DFT results

According to DFT (PBEsol), tetragonal Sc-Mn-Ag compound Sc3Mn2Ag (P4/mmm) has a volume per atom of 17 Å^3/atom.
At the MACE-MPA-0 (machine-learned potential) level, tetragonal Mn-Fe compound Mn3Fe4 (I4/mmm) shows a volume per atom of 11 Å^3/atom.
At the PET-OMAD-S+D3(BJ) (machine-learned potential) level, wurtz-stannite AgCd2GaS4 shows a volume per atom of 22 Å^3/atom. In the lab, AgCd2GaS4 (Pmn21) shows a volume of 23.30 Å³/atom (293 K, diffraction).
At the MS-B86bl level, cubic Mn-Pt-Li compound MnPt2Li (Fm-3m) (remark: not the ground state) shows a volume per atom of 14 Å^3/atom.
According to hybrid DFT (HSE06), orthorhombic Li-Ag-Cu compound Li5AgCu (Imm2) (remark: doubtful: it relaxed to a cell whose proportions differ from the given one's by over 8%) has a volume per atom of 16 Å^3/atom.
According to DFT (r2SCAN), cubic yttrium nickel antimonide (YNiSb) (F-43m) (+0.8% (001) biaxial strain) has a volume per atom of 21 Å^3/atom. Experimentally, unstrained YNiSb (F-43m) has a volume of 20.96 Å³/atom (diffraction).
According to PET-MAD-S 1.6 (machine-learned potential), rhombohedral sodium yttrium silver chloride (NaYAg2Cl6) (R3) (at a pressure of 6 GPa) has a volume per atom of 22 Å^3/atom.
At the DFT (r2SCAN) level, tetragonal Ba2MgS2Br2 (I4/mmm) (+2.4% (001) biaxial strain) shows a volume per atom of 30 Å^3/atom.
At the GFN1-xTB (tight binding) level, cubic Ag-Ti compound AgTi7 (Fm-3m) shows a volume per atom of 17 Å^3/atom.
At the LAK level, rock-salt InAs (Fm-3m) (at 3 GPa) shows a volume per atom of 23 Å^3/atom. In the lab, InAs (F-43m) at ambient pressure shows a volume of 27.79 Å³/atom (diffraction).
According to SevenNet-l3i5+D3(BJ) (machine-learned potential), β-krypton difluoride (at a pressure of 1 GPa) has a volume per atom of 20 Å^3/atom.
At the DFT (LDA) level, tetragonal Hf-Ti-Co-In compound HfTiCoIn (P4mm) shows a volume per atom of 16 Å^3/atom.
At the DFT (r2SCAN) level, orthorhombic titanium tin gallium oxide (Ti5SnGa2O2) (Amm2) shows a volume per atom of 15 Å^3/atom.
According to DFT (r2SCAN), cubic W-Sn compound W3Sn (Pm-3n) has a volume per atom of 17 Å^3/atom.
According to MACE-MPA-0+D3(BJ) (machine-learned potential), Xe (Im-3m) has a volume per atom of 64 Å^3/atom.
According to PET-OMat-S (machine-learned potential), tetragonal Cu-Ti-Al compound CuTi4Al5 (P4/mmm) has a volume per atom of 16 Å^3/atom.
At the SevenNet-0 (machine-learned potential) level, orthorhombic Co-Pt-Fe compound CoPt6Fe5 (Cmmm) (at a pressure of 5 GPa) shows a volume per atom of 13 Å^3/atom.
At the DFT (PBEsol) level, monoclinic PtCo2CuRuAl5 (Cm) shows a volume per atom of 14 Å^3/atom.
At the PET-OMAD-S (machine-learned potential) level, orthorhombic Ba-Cu-Pd-Zn compound Ba2CuPd3Zn4 (C222) (+1% [100] uniaxial strain) shows a volume per atom of 20 Å^3/atom.
At the DFT (PBEsol) level, monoclinic Hf-Ti-Rh-In compound Hf5TiRh8In2 (P2/m) (-2.4% (100) biaxial strain) shows a volume per atom of 16 Å^3/atom.
At the DFT (LDA) level, tetragonal Nb-Ru compound Nb2Ru (I4/mcm) shows a volume per atom of 16 Å^3/atom.
At the DFT (r2SCAN) level, tetragonal tin titanium oxide (SnTiO3) (I4/m) shows a volume per atom of 14 Å^3/atom.
At the SG4 level, tetragonal Ti-Au-Zn compound TiAu4Zn3 (P4/mmm) shows a volume per atom of 16 Å^3/atom.
At the DFT (PBEsol) level, tetragonal cesium niobate (P4mm) shows a volume per atom of 18 Å^3/atom. When CsNbO3 (P21/c) is measured, the volume is 18.67 Å³/atom (diffraction).
According to rev-vdW-DF2, trigonal Hf3Ti2Se9Te (P3m1) (at a pressure of 1.5 GPa) has a volume per atom of 23 Å^3/atom.
According to rev-vdW-DF2, monoclinic HfTaTeSSe2 (C2/m) (+0.8% (010) biaxial strain) has a volume per atom of 25 Å^3/atom.
At the DFT (r2SCAN) level, monoclinic Cu4SiGeTe6 (Cm) shows a volume per atom of 26 Å^3/atom.
At the DFT (PBEsol) level, bcc iron (Im-3m) (+3% (110) biaxial strain) shows a volume per atom of 11 Å^3/atom. In experiments on unstrained Fe (Im-3m), the volume is 11.73 Å³/atom (diffraction).
At the HISS level, tetragonal Nb-W-Co compound Nb5WCo4 (P4/mmm) (+1.5% [001] uniaxial strain) shows a volume per atom of 15 Å^3/atom.
At the DFT (PBEsol) level, orthorhombic Ir-Pd-Ni compound IrPdNi5 (Imm2) shows a volume per atom of 12 Å^3/atom.
At the r2SCAN+D3(BJ) level, C2H10N2O5 (P21212) shows a volume per atom of 8 Å^3/atom. Measurements on it find a volume of 8.26 Å³/atom (diffraction).
At the DFT (PBEsol) level, hexagonal titanium molybdenum lead carbide (TiMoPbC) (P63mc) shows a volume per atom of 15 Å^3/atom.